[revPBE+D3(BJ)] CuAlTe2 (I-42d), (110) surface, 8.6 Å film: calculated band gap Eg = 1.0 eV; vs experiment: bulk CuAlTe2 (I-42d): band gap = 2.06 eV (approximate)
[DFT-PBE] ordered Ga0.5Al0.5P (100) surface (#115), 5.8 Å film: E_vac − E_VBM = 5.6 eV
[SevenNet-0+D3(BJ) (machine-learned potential)] ordered Sc0.6Al0.4N (100) surface (#12), 13.2 Å film: surface energy γ = 3.0 J m-2
[DFT-PBEsol] ordered Cd0.5Zn0.5In2O4 (#216), neutral indium vacancy, 28-atom cell: calculated widest band gap in the vicinity of the Fermi level = 0.947 eV, calculated ε(lowest unoccupied) − ε(highest occupied) = 0.000 eV
[SevenNet-l3i5 (machine-learned potential)] bismuth oxytelluride (101) surface (#139), 7.6 Å film: surface energy γ = 0.3 J m-2
[PBE+D3] disilicon dinitride oxide (#36), neutral silicon vacancy, 30-atom cell: calculated widest band gap in the vicinity of the Fermi level = 4.211 eV, calculated ε(lowest unoccupied) − ε(highest occupied) = 0.186 eV
[DFT (LDA)] CdCaRb2Cl6 (#123): electron band mass = 0.41 m₀
[DFT (r2SCAN)] diamond-cubic germanium (#227), gallium on a lattice site, 1 in 32: ΔE_sub = 0.1 eV
[PET-MAD-S 1.6 (machine-learned potential)] ordered In0.8Al0.2P (11-20) surface (#160), 6.1 Å film: surface energy γ = 0.8 J m-2
[WC] ferroelectric orthorhombic hafnium(IV) oxide (100) surface, 10.4 Å film: electron affinity = 3.0 eV; vs experiment: HfO2 (phase not stated): electron affinity = 2.7 eV
[DFT-PBE] CdZnSSe (Pmm2), under +0.75% of biaxial strain in the (100) plane ({100} on the underlying tetragonal axes): calculated widest band gap in the vicinity of the Fermi level = 0.934 eV, calculated ε(lowest unoccupied) − ε(highest occupied) = 0.934 eV; vs experiment: Cd0.5Zn0.5S0.5Se0.5 (wurtzite, P63mc): band gap = 2.43 eV (film, 300 K, optical transmission)
[HSEsol] BiSbSeTe2, nanosheet (remark: doubtful): electron affinity = 4.2 eV
[DFT (LDA)] TiZrN (010) surface (#65), 7.7 Å film: DOS near EF (about ±0.2 eV) = 1.022 states/eV per atom
[PET-OMat-S (machine-learned potential)] GaMoAs (#107): bulk modulus = 143 GPa
[DFT-PBEsol] ordered ScGa0.5Al0.5O3 (#146), tin at the gallium position, 1 in 4: total magnetization of the cell = 1 Bohr magnetons, largest local magnetic moment (spin contribution) = 0.146 Bohr magnetons
[PET-OMat-S (machine-learned potential)] In3AlGa2P3As3 (P31m): longitudinal sound speed in the polycrystalline material = 4.707 km/s, polycrystalline transverse sound velocity = 2.640 km/s, Debye characteristic temperature from elastic data = 298.8 K